Calculated properties

According to G0W0 from r2SCAN, MgO (Fm-3m) (start: r²SCAN) has a least direct gap by G0W0 from r2SCAN of 8.14 eV and an excess of the least direct gap over the band gap by G0W0 from r2SCAN of 0.00 eV. When it is measured, the band gap is 7.8 eV. According to G0W0 from r2SCAN, Ca2Ge3O8 (C2/m) (start: r²SCAN) has a least direct gap by G0W0 from r2SCAN of 6.30 eV and an excess of the least direct gap over the band gap by G0W0 from r2SCAN of 0.34 eV. At the G0W0 from r2SCAN level, MgCN2 (R-3m) (start: r²SCAN) shows a least direct gap by G0W0 from r2SCAN of 7.21 eV and an excess of the least direct gap over the band gap by G0W0 from r2SCAN of 0.48 eV. According to G0W0 from r2SCAN, CdGeRb2Se4 (I-42m, tetragonal) (start: r²SCAN) has a least direct gap by G0W0 from r2SCAN of 3.59 eV and an excess of the least direct gap over the band gap by G0W0 from r2SCAN of 0.07 eV.